When the (100) alpha-PbO2-type SnO2 surface (9.5 Å film) is calculated with HSE06@PBE, the calculated band gap is 2.75 eV. In the lab, SnO2 (Pbcn) shows a band gap of 3.79 eV (film, (100) face, optical transmittance). When 2H-GaS is calculated with HSE06@PBE, the calculated smallest direct gap is 2.541 eV. As measured, it has a smallest direct gap of 3.1 eV (hexagonal layered). We ran r²SCAN on a neutral scandium vacancy (V_Sc) in Sc3ThAs4 (Pm-3m) (32-atom cell) and found that its density of states within about 0.4 eV of the Fermi level is 0.174 states/eV per atom. We ran LAK on a free-standing 2D crystal of Al4TeSeS2 (remark: doubtful) and found that its ionization potential is 5.58 eV. When the (100) Al3Ga2P2As3 surface (Imm2) (4.0 Å film) is calculated with PBEsol, the electron affinity is 3.71 eV. We ran LDA on the (010) TiTa3 surface (Cmmm) (4.7 Å film) and found that its density of states within about 0.2 eV of the Fermi level is 1.788 states/eV per atom. We ran r²SCAN on V3TiO8 (Cmmm) and found that its density of states within about 0.4 eV of the Fermi level is 0.429 states/eV per atom, its spin polarisation near the Fermi level is 99.82 % and its largest spin moment on one atom is 0.857 μB. When a mercury atom occupying a gallium lattice site (Hg_Ga) (site 6 of 8) in Ga4Se3S (P3m1) (1 in 24) is calculated with SevenNet-l3i5+D3(BJ) (machine-learned potential), the substitution energy is 1.23 eV. When the (100) Au2SrAs2 surface (P4/nmm) (9.0 Å film) is calculated with revPBE+D3(BJ), the density of states within about 0.2 eV of the Fermi level is 0.412 states/eV per atom. We ran PBE on La2YLuO6 (P3m1) and found that its lattice constant a is 3.798 Å, its lattice constant c is 12.06 Å, its density is 7.029 g/cm³, its mean distance to the nearest neighbour is 2.316 Å and its shortest distance between two atoms is 2.180 Å. We ran PBEsol on the (10-10) surface of In2AlP3 (P-3m1) (13.2 Å film) and found that its density of states within about 0.2 eV of the Fermi level is 0.266 states/eV per atom. When the (110) surface of diamond (C) (11.4 Å film, hydrogen-capped) is calculated with HSE06, the calculated band gap is 2.75 eV. As measured, bulk C (diamond, Fd-3m) has a band gap of 5.4 eV (300 K). When rhombohedral TiBaO3 is calculated with rigid-ion Morse (force field) (remark: doubtful), the volume is 12.8 Å³/atom. Experiment gives TiBaO3 (R3m) a volume of 12.84 Å³/atom (diffraction). We ran r²SCAN on In5P3As2 (Cm) and found that its calculated band gap is 0.43 eV. As measured, In5P3As2 (alloy, F-43m) has a band gap of 0.93 eV (film, 4 K, photoluminescence). We ran r²SCAN on the (100) BiInNi2 surface (Pmn21) (6.0 Å film) and found that its work function is 4.45 eV. We ran r²SCAN on the (100) TiHfO4 surface (Pmma) (7.8 Å film) and found that its electron affinity is 4.27 eV.